First-principles data

crystal	space group	system	functional	remark	result	experiment
Ni2GeSi	P21	+2% biaxial strain in the (001) plane	DFT (LDA)	-	density of states within about 0.2 eV of the Fermi level 0.381 states/eV per atom	-
TiTaRe2	Pmmm	-1% biaxial strain in the (010) plane	DFT-PBE	-	density of states within about 0.2 eV of the Fermi level 0.488 states/eV per atom; mean Fermi velocity 6.160 10⁵ m/s	-
MnFeNi₆	P4/mmm	-	DFT-PBEsol	-	density of states within about 0.2 eV of the Fermi level 0.763 states/eV per atom; spin polarisation near the Fermi level -32.89 %; largest spin moment on one atom 3.206 μB	-
ScInN₂	R-3m	-	optB88-vdW	-	mean electron mass 0.73 m_e	-
Ge₃N₄	I-43d	-	DFT-PBE	-	volume 12 Å³/atom	-
NaScZn₄N₄	P2/m	-	DFT (LDA)	-	volume 11 Å³/atom	-
Li₂TaNbO₆	R-3	under biaxial strain of +2% in the (0001) plane	DFT-PBEsol	-	calculated band gap 2.8 eV	-
NiBr₂	-	nanosheet	DFT-PBEsol	-	largest spin moment on one atom 1.334 μB	-
GaTe	-	nanosheet, in-plane ε_xx = ε_yy = +1.5%	MACE-MPA-0+D3(BJ) (machine-learned potential)	-	lowest optical phonon at the zone centre (negative if imaginary) 44.48 cm⁻¹	-
Mg₂Pb	Fm-3m	-1% [110] uniaxial strain	EAM (force field)	-	energy relative to the unstrained cell -0.091 meV/atom; uniaxial stress, positive in tension 0.102 GPa	-
RbKH₄N₂	Pm	+0.75% [100] uniaxial strain	PET-OMAD-S (machine-learned potential)	-	energy relative to the unstrained cell 0.057 meV/atom; uniaxial stress, positive in tension 0.173 GPa	-
InScZnO₄	R3m	+1.6% (11-20) biaxial strain, out-of-plane dimension fixed	DFT-PBEsol	-	hole mass (harmonic mean over directions) 1.950 m_e; energy relative to the unstrained cell 6.065 meV/atom; mean in-plane stress, positive in tension 5.002 GPa	-
breithauptite (NiSb)	P63/mmc	+1% uniaxial strain along [0001]	DFT (r2SCAN)	-	lattice constant a 3.916 Å; lattice constant c 5.181 Å; density 8.711 g/cm³; mean distance to the nearest neighbour 2.598 Å; shortest distance from Sb to its first shell of neighbours 2.605 Å; longest distance from Sb to its first shell of neighbours 2.605 Å	unstrained NiSb (P63/mmc): a = 3.94, c = 5.14 Å (diffraction); unstrained NiSb (breithauptite, P63/mmc): density = 8.23 g/cm³ (specific gravity)
YSc4N5	I4/m	-2% biaxial strain in the (110) plane	PET-MAD-S 1.6 (machine-learned potential)	without LO-TO splitting	top optical phonon 584 cm-1	-
RbZn₂BO₃Br₂	R32	-	HSE06@PBE	-	calculated smallest direct gap 5.374 eV	optical gap = 5.79 eV (UV absorption edge)
Ba₃Ti₂SnO₉	Amm2	-	MACE-MPA-0 (machine-learned potential)	-	volume 14 Å³/atom	-